Q: What does r2SCAN+rVV10 give for layered perovskite K₂MgF₄?
A: The mean atomic volume is 14.5 Å3/atom.

Q: What does r2SCAN+D4 give for GeSiTe₃ (P3̄1m)?
A: The mean atomic volume is 29.3 Å3/atom.

Task: estimate the r2SCAN result for SrAlTaO₅ (C2/c).
Answer: mean atomic volume 13.3 Å3/atom

Task: estimate the r2SCAN+rVV10 result for Ba₄SnS₅ (I4).
Answer: mean atomic volume 31.3 Å3/atom

Task: estimate the r2SCAN result for Sc5Te2 (Cmcm).
Answer: mean atomic volume 23.1 Å3/atom

Q: What does r2SCAN give for PtGa₁₅Sn₈O₃₂ (P1)?
A: The mean atomic volume is 14.9 Å3/atom.

Q: What does r2SCAN give for AlGe (P2₁/c)?
A: The mean atomic volume is 21.0 Å3/atom.

Task: estimate the r2SCAN result for V₄₇WN₂₄ (Cm).
Answer: mean atomic volume 10.4 Å3/atom

Q: What does r2SCANh give for CaLa₁₂Ag₃Ge₄S₂₈ (P3)?
A: The mean atomic volume is 23.4 Å3/atom.

Task: estimate the r2SCAN result for NaGeN (P6₃mc).
Answer: mean atomic volume 14.1 Å3/atom

Q: What does r2SCAN give for TaTc (Pm3̄m)?
A: The mean atomic volume is 15.9 Å3/atom.
Experiment gives it a volume of 15.96 Å³/atom (diffraction).

Task: estimate the HSE06 result for LaAlH₆ (R3̄m).
Answer: mean atomic volume 9.6 Å3/atom

Task: estimate the HSE06 result for LaPdI (P-3m1).
Answer: mean atomic volume 35.2 Å3/atom

Q: What does r2SCAN give for Ga₂Hf₅N₃ (R3̄m)?
A: The mean atomic volume is 14.6 Å3/atom.

Task: estimate the HSE06 result for Bi₂CdTiO₆ (R3).
Answer: mean atomic volume 14.0 Å3/atom

Q: What does r2SCAN give for orthorhombic CaCl2 (Pnnm)?
A: The mean atomic volume is 28.1 Å3/atom.
In experiments on it, the volume is 28.09 Å³/atom (diffraction).

Q: What does HSE06 give for SrCu₂GeS₄ (P3₂21)?
A: The mean atomic volume is 21.0 Å3/atom.
As measured, SrCu2GeS4 (P32) has a volume of 20.81 Å³/atom (diffraction).

Q: What does r2SCAN+rVV10 give for Y₄ThN₅ (I4/m)?
A: The mean atomic volume is 15.1 Å3/atom.

Q: What does r2SCAN give for Ho₂Ni₂Al (Immm)?
A: The mean atomic volume is 18.2 Å3/atom.

Q: What does r2SCAN+rVV10 give for In₂SiTe (I4̄2d)?
A: The mean atomic volume is 31.5 Å3/atom.

Q: What does r2SCAN+rVV10 give for YbNiBi (F-43m)?
A: The mean atomic volume is 22.0 Å3/atom.

Q: What does r2SCAN give for Ca3Ga2Sn2 (Immm)?
A: The mean atomic volume is 27.3 Å3/atom.

Task: estimate the r2SCANh result for Ga15Mo8AsO48 (Fmm2).
Answer: mean atomic volume 10.2 Å3/atom

Task: estimate the r2SCAN result for RhCu₃ (I4/mmm).
Answer: mean atomic volume 12.2 Å3/atom